Calculated properties

Within r²SCAN, AlCu4 [I4/m] is found to have a calculated energy band gap of 0.00 eV.
Within revM06, skippenite (Bi2Se2Te) [R-3m] is found to have a calculated maximum gap around the Fermi energy of 2.808 eV and a calculated energy gap between occupied and unoccupied states of 2.808 eV. In the lab, Bi2Se2Te (alloy, R-3m) shows a band gap of 0.25 eV (ARPES at 10-80 K).
Al2NbRhRu2 [P4mm] was studied in HSE (remark: doubtful: it includes the strain energy of another functional's geometry), where its formation energy per atom equals -0.88 eV per atom.
A (100)-oriented surface of AlGa2Zr [I-4m2] (film thickness 3.9 Å) was studied in MS-B86bl (remark: doubtful), where its electronic density of states near the Fermi level (within about 0.2 eV) equals 0.462 states/eV per atom.
Within MEAM (force field), CoFe3Ni3 [R3m] is found to have a volume of 11.4 Å³ per atom.
Within HSE, a (100)-oriented surface of As2BGa2Sb [Imm2] (film thickness 3.9 Å) is found to have a conduction band minimum below the vacuum level of 3.54 eV.
Within r2SCAN+rVV10, the (001) surface of FeTeO3F [P21/c] (18.5 Å film) (remark: not the ground state) is found to have a maximum atom-resolved spin moment of 4.053 μ_B.
Within TM, a neutral missing Ge atom (next to 6 Pt and 1 Ru) in Ge4NiPt4Ru [Amm2] (30 atoms/cell) is found to have an electronic density of states near the Fermi level (within about 0.4 eV) of 0.505 states/eV per atom.
Neutral antisite Au on the Ir sublattice in AuIn4IrSr2 [Amm2] (32-atom simulation cell, with respect to the elemental phases) was studied in optPBE-vdW (remark: doubtful: it includes the strain energy of another functional's geometry), where its ΔE_f equals -0.45 eV.
P substituting for C in Nb4AuSiC2 [P-6m2] (1 in 8) was studied in HSE, where its substitution energy E_sub equals 1.04 eV.
Within MS-B86bl, the (10-10) surface of MgScCu2 [P63/mmc] (11.4 Å film) is found to have an electronic density of states near the Fermi level (within about 0.2 eV) of 0.701 states/eV per atom.
A sheet of InSiS3 [P-31m] (1 layer) was studied in HSE06+D3, where its conduction band minimum below the vacuum level equals 3.98 eV.